* As5P3 in P3m1: HISS+SOC (remark: doubtful) theoretical smallest valence-to-conduction band gap at the same k-point 1.266 eV
* F6LiV in C2/m, uniaxially strained by -2.4% along [001]: HSE06 hybrid DFT theoretical smallest valence-to-conduction band gap at the same k-point 4.944 eV
* AuBO2 in Cc, at the lattice parameters of AgBO2: DFT (PBEsol) theoretical smallest valence-to-conduction band gap at the same k-point 0.770 eV
* ClGaH in I4/mmm: WC theoretical smallest valence-to-conduction band gap at the same k-point 2.728 eV
* zincblende magnesium selenide, +1.5% equibiaxial strain in (111): QSGW theoretical smallest valence-to-conduction band gap at the same k-point 4.791 eV; vs measured: unstrained MgSe (zinc blende, F-43m): band gap = 4.05 eV (300 K)
* In2N3Sc in P-3m1, -1% equibiaxial strain in (0001): GW (G0W0 from HSE06) theoretical smallest valence-to-conduction band gap at the same k-point 2.320 eV
* gamma-tungsten trioxide, uniaxially strained by +2% along [010]: HSE06 hybrid DFT (remark: doubtful: the cells may differ in a second way, such as a distortion that only some of them made, so their differences needn't come from the stated change) theoretical smallest valence-to-conduction band gap at the same k-point 2.663 eV; vs measured: unstrained WO3 (P21/c): smallest direct gap = 3.5 eV (direct optical gap, photoelectrochemical)
* Cs2HfNa2Te4 in C222: HISS theoretical smallest valence-to-conduction band gap at the same k-point 3.183 eV, direction-averaged hole mass mh (harmonic mean) 0.953 m_e
* AlAsIn2P2 in I-4m2, at 2 gigapascals: r2SCAN meta-GGA theoretical smallest valence-to-conduction band gap at the same k-point 1.528 eV
* KNaO4Se in I-4: HSE06 hybrid DFT theoretical smallest valence-to-conduction band gap at the same k-point 5.877 eV
* Al8As3P4Sb in P3m1, uniaxially strained by -2.25% along [11-20]: HSE06 hybrid DFT theoretical smallest valence-to-conduction band gap at the same k-point 1.056 eV, strain energy 4.487 meV/atom, uniaxial stress (+ tensile, − compressive) -2.865 GPa
* SiP (silicon phosphide) in R-3m: r2SCAN+D3(BJ) theoretical smallest valence-to-conduction band gap at the same k-point 2.276 eV; vs measured: SiP (Cmc21): band gap = 1.71 eV
* SnTe (tin telluride) in Pnma: HISS+SOC theoretical smallest valence-to-conduction band gap at the same k-point 0.960 eV; vs measured: SnTe (Fm-3m): band gap = 0.3 eV (0 K)
* ZnS (zinc sulfide) in P3m1, under +3.6% shear between [0001] and [1-100]: DFT (PBEsol) theoretical smallest valence-to-conduction band gap at the same k-point 2.055 eV; vs measured: unstrained ZnS (sphalerite, F-43m): band gap = 3.6 eV
* Al4As3In2P3 in P3m1: DFT-LDA theoretical smallest valence-to-conduction band gap at the same k-point 0.766 eV
* InAsO4 (indium arsenate) in Cmcm, at the lattice parameters of InVO4: PBE0 theoretical smallest valence-to-conduction band gap at the same k-point 4.161 eV